First-principles data

| Crystal | Space group | Case | Method | Remark | Result | measured |
|---|---|---|---|---|---|---|
| Sc3HfC2Sb2 | P3m1 | titanium dopant on a scandium site (site 2 of 3), 1/12 substitution | PET-OMat-S (machine-learned potential) | - | substitution energy 0.23 eV | - |
| mercury(II) oxide (HgO) | P3221 | beryllium dopant on a mercury site, 16.7% Be substitution | r²SCAN+rVV10 | doubtful | calculated widest gap near the Fermi level 1.689 eV; calculated gap between filled and empty levels 1.689 eV | undoped HgO (Pnma): band gap = 1.9 eV (powder) |
| Rh6SnPb | Cmmm | - | r²SCAN | - | volume 15.4 Å³ per atom | - |
| YbPd5 | P6/mmm | - | GGA-PBEsol | - | volume 17.1 Å³ per atom | - |
| CuAl6 | R-3 | - | TM | - | volume 15.1 Å³ per atom | - |
| BaCu2O2 | I41/amd | lead dopant on a copper site, 1/12 substitution | r²SCAN | - | calculated widest gap near the Fermi level 0.273 eV; calculated gap between filled and empty levels 0.000 eV | - |
| rock-salt lead(II) telluride | Fm-3m | neutral tellurium vacancy, 32-atom cell, Te-rich growth conditions | r²SCAN | doubtful | formation energy 2.29 eV | - |
| YCuF6 | R-3 | silver dopant on a copper site, 1/4 substitution | r²SCAN | - | lattice constant a 5.201 Å; lattice constant c 14.42 Å; mean distance from the doped site to its 6 nearest neighbours 2.054 Å; change in volume per atom 2.507 % | - |
| Sn4Ge3Si3 | Cm | lead dopant on a germanium site (site 1 of 3), 1/9 substitution | optPBE-vdW | - | density of states within about 0.4 eV of the Fermi level 0.147 states/eV per atom | - |
| magnesium metavanadate (MgV2O6) | C2/c | (0 0 1) facet, 8.1 Å thick layer | OFR2 | - | electron affinity 5.20 eV | - |
| RbMgRhCl6 | P312 | - | SevenNet-0 (machine-learned potential) | - | formation energy -1.45 eV per atom | - |
| Nb3WNi4Ge4 | Pm | - | WC | doubtful: it includes the strain energy of another functional's geometry | energy of mixing from NbNiGe and WNiGe in the Pnma structure -5.906 meV/atom | - |
| GeBiTe3 | P-31m | nanosheet, number of layers: 3 | rVV10 | doubtful: the gap is so narrow that the bands may be inverted | electron effective mass 0.08 electron masses | - |
| BaSr2O3 | Immm | (1 0 0) facet, 5.5 Å thick layer | HSE06 | - | mean distance to the nearest neighbour 2.503 Å; distance between the film's outermost nuclei 3.752 Å; shortest distance between two atoms 2.451 Å | - |
| NaAgAl2Se4 | I-4 | - | HSE06 | - | electron effective mass 0.20 electron masses | - |
| K2RuBr6 | C2/m | (0 0 1) facet, 11.8 Å thick layer | v2-sregTM | - | ionization energy 5.71 eV | - |